DFT results

1. CuHo2BaO5 (No. 62): LDA (remark: in its own antiferromagnetic order; 4f moments left out) magnetization M 0.0 μ_B/atom
2. Y2Mo4O15 (P21/c), on the r2SCAN structure: G0W0 from PBE theoretical Eg (direct) 5.69 eV
3. IrS2 (iridium disulfide) (No. 62): vdW-DF-cx cell parameter a 19.814 angstrom, cell parameter along the b axis 3.579 angstrom, cell parameter along the c axis 5.625 angstrom [observed: a = 19.791, b = 3.567, c = 5.624 Å (diffraction, on the paper's own axes)]
4. orthorhombic PtSi (Pnma): HSEsol formation energy from the elements -0.8 eV atom⁻¹ [observed: formation enthalpy = -120 kJ/mol, or -0.62 eV/atom (298.15 K)]
5. marcasite-type RuSb2 (Pnnm): optB86b-vdW cell parameter a 5.989 angstrom, cell parameter along the b axis 6.718 angstrom, cell parameter along the c axis 3.207 angstrom [observed: a = 5.951, b = 6.674, c = 3.179 Å (diffraction, on the paper's own axes)]
6. scheelite hafnium germanate: PBEsol elastic tensor component C33 338 GPa, elastic tensor component C44 77.5 GPa, elastic tensor component C66 96.9 GPa
7. TiN (titanium nitride): PBE sound velocity, longitudinal 9.93 km/s, S-wave velocity VS 5.91 km/s, T_Debye 915 K [observed: longitudinal speed of sound = 9.4 km/s (Brillouin scattering), transverse speed of sound = 5.72 km/s (Brillouin scattering), Debye temperature = 636 K (B1, calorimetric, computed per mole of metal atoms, not per mole of all atoms, low-temperature specific heat)]
8. Tl2Te3 (dithallium tritelluride) (No. 9): optB88-vdW formation energy from the elements -0.2 eV atom⁻¹ [observed: Tl2Te3 (C2/c): formation enthalpy = -90.2 kJ/mol (at 298 K, by electromotive force measurements)]
9. jeppeite (potassium hexatitanate) (No. 12): r²SCAN+D4 average volume per atom 13 Å^3/atom [observed: volume = 12.73 Å³/atom (diffraction)]
10. Ag2KPS4 (No. 121): vdW-DF2 cell parameter a 6.877 angstrom, cell parameter along the c axis 8.472 angstrom [observed: a = 6.647, c = 8.169 Å (diffraction)]
11. Li2B4O7 (lithium tetraborate) (No. 110): optB86b-vdW G_iso 44.5 GPa, polycrystalline Young's modulus E 98.3 GPa, Poisson coefficient ν in the isotropic approximation 0.105, elastic tensor component C11 131 GPa, elastic tensor component C12 -4.6 GPa, elastic tensor component C13 24.9 GPa [observed: C11 = 135.3 GPa, C12 = 0.5 GPa (single crystal), C13 = 32 GPa (single crystal, 298 K, plate resonance)]
12. YAlO3 (Pnma): revPBE+D3 bulk modulus B 196 GPa [observed: bulk modulus = 204 GPa (room-temperature measured value quoted from Poirier)]
13. Ba2YCu3O7 (yttrium barium copper oxide) (No. 47): SCAN (remark: without LO-TO splitting) highest phonon wavenumber at q = 0 (without LO–TO splitting) 581 1/cm
14. hexagonal WC (P-6m2): PBEsol cell parameter along the c axis 2.828 angstrom [observed: a = 2.906, c = 2.836 Å (298 K, grains in Co-bonded hard alloy, nitrided, X-ray diffraction)]
15. ottemannite tin sesquisulfide: rVV10 theoretical Eg (direct) 0.55 eV
16. fcc Ir (Fm-3m): HSE06 G_iso 263 GPa, polycrystalline Young's modulus E 646 GPa, Poisson coefficient ν in the isotropic approximation 0.230, elastic tensor component C11 678 GPa, elastic tensor component C12 260 GPa, elastic tensor component C13 260 GPa [observed: shear modulus = 210 GPa (fcc), Young's modulus = 515 GPa (fcc), Poisson's ratio = 0.26, C11 = 580 GPa (single crystal, 300 K), C12 = 242 GPa (single crystal, 300 K)]
17. gillespite I (FeBaSi4O10): MS2, Reuss's bound, as under hydrostatic pressure bulk modulus B 82 GPa [observed: bulk modulus = 62 GPa (gillespite I (tetragonal), single crystal, isothermal, static compression)]
18. NbCsB2O6 (No. 31), structure from r2SCAN relaxation: evGW0 theoretical energy band gap 6.2 eV
19. Re2O7 (P212121): vdW-DF2 average volume per atom 16 Å^3/atom [observed: volume = 14.38 Å³/atom (diffraction)]
20. β-triniobium octabromide: PBE+D3 cell parameter a 7.059 angstrom, cell parameter along the c axis 38.606 angstrom [observed: a = 7.08, c = 38.975 Å (β)]
21. ferrosilite (ferrous metasilicate) (No. 61): LAK (remark: in its own antiferromagnetic order) magnetization M 0.0 μ_B/atom
22. Al20Ti2La (No. 227): HSE06+D3 formation energy from the elements -0.3 eV atom⁻¹
23. spinel mercury chromium sulfide: r²SCANh formation energy from the elements -0.9 eV atom⁻¹
24. GdNO5H2 (No. 4): revPBE (remark: it relaxed far from the starting structure) formation energy from the elements -1.3 eV atom⁻¹